cubic potassium metaniobate, at 4 GPa | DFT-PBEsol | atomic volume 12.4 A^3/atom [lab value: KNbO3 (P4mm) at ambient pressure: volume 12.98 Å³/atom (diffraction)]
AgCuIn2Te4 (space group I-42m, #121) | PET-OMat-S+D3(BJ) (machine-learned potential) | atomic volume 31.5 A^3/atom
Al5Cu4Ni (space group P4/mmm, #123) | DFT-PBEsol | atomic volume 12.6 A^3/atom
TaNbV2Cr2 (space group Imm2) | DFT (r2SCAN) | atomic volume 14.3 A^3/atom
Sr2Pd3CuBi4 (space group P-4m2), -0.8% uniaxial strain along [100] | hybrid DFT (HSE06) | atomic volume 25.3 A^3/atom
Au2Sn3Pb (space group P42/mcm) | GAM | atomic volume 28.9 A^3/atom
ilmenite zinc tin trioxide, -0.5% uniaxial strain parallel to [0001] | rigid-ion Morse (force field) | atomic volume 11.2 A^3/atom
LiRh7 (space group Fm-3m, #225) | BLYP | atomic volume 14.5 A^3/atom
AsGa6N2P3 (space group P3m1, #156) | DFT (r2SCAN) | atomic volume 17.6 A^3/atom
CuAu-ordered AsGa2P | GFN1-xTB (tight binding) | atomic volume 23.2 A^3/atom
AlMo4TiW2 (space group R3m, #160), R3m chemical order, 50% hetero-pairs | DFT (r2SCAN) | atomic volume 15.6 A^3/atom
Al5AsGaN5 (space group P1, #1), under biaxial strain of -1.2% in the (001) plane | DFT-PBEsol | atomic volume 12.0 A^3/atom
Mg2AgGaTe3Se (space group Cm), Cm order with 50% unlike pairs | DFT (r2SCAN) | atomic volume 30.5 A^3/atom
F8Ga2Pd (space group C2/m, #12) | r2SCAN+rVV10 | atomic volume 11.5 A^3/atom
Al3Sb2As (space group Cmcm), +2.4% uniaxial strain along [001] | PET-MAD-S 1.6 (machine-learned potential) | atomic volume 21.9 A^3/atom
barium tetragermanate (space group P321, #150) | r2SCAN+rVV10 | atomic volume 13.1 A^3/atom [lab value: BaGe4O9 (P3): volume 13.17 Å³/atom (diffraction)]
Ca3Cl2Cu2O4 (space group I4/mmm, #139) | DFT (r2SCAN) | atomic volume 14.4 A^3/atom
zinc metasilicate ilmenite, +1.2% uniaxial strain parallel to [0001] | MACE-MPA-0+D3(BJ) (machine-learned potential) | atomic volume 9.2 A^3/atom [lab value: unstrained ZnSiO3 (C2/c): volume 11.05 Å³/atom (diffraction)]
PbSe5Zn4 (space group I4/mmm, #139) | DFT-PBEsol | atomic volume 20.6 A^3/atom
Ca3InNi8 (space group R3m, #160), at 5 GPa | DFT (r2SCAN) | atomic volume 14.0 A^3/atom
Co2Nb3NiSi3 (space group P3m1, #156), +1% uniaxial strain parallel to [0001] | SevenNet-l3i5 (machine-learned potential) | atomic volume 15.3 A^3/atom
C6FeGe2N6 (space group P-3, #147), at 2 GPa | rev-vdW-DF2 (remark: doubtful: the cells may differ in a second way, such as a distortion that only some of them made, so their differences needn't come from the stated change) | atomic volume 13.9 A^3/atom
Co6Cu (space group C2/m) | DFT-PBEsol | atomic volume 10.6 A^3/atom
AlGaPtSc4Zn (space group R3m, #160) | MACE-MPA-0 (machine-learned potential) | atomic volume 18.8 A^3/atom
FeNi9Pd2 (space group P4/mmm, #123) | DFT (r2SCAN) | atomic volume 11.5 A^3/atom
YRu2Zn3 (space group P6/mmm) | hybrid DFT (HSE06) | atomic volume 16.5 A^3/atom
HfW3N2 (space group P4mm) | DFT-PBEsol | atomic volume 12.4 A^3/atom
TlSe-type GaInSe2 (space group I4/mcm, #140) | N12 | atomic volume 25.2 A^3/atom
LiPt3 (space group Pm-3m, #221) | DFT (r2SCAN) | atomic volume 14.3 A^3/atom
Bi2Cs (space group Fd-3m, #227) | DFT-PBEsol | atomic volume 37.0 A^3/atom
ScTeY (space group P4/nmm, #129) | SG4 | atomic volume 24.1 A^3/atom
As2CrSe6 (space group R3, #146) | rev-vdW-DF2 | atomic volume 25.8 A^3/atom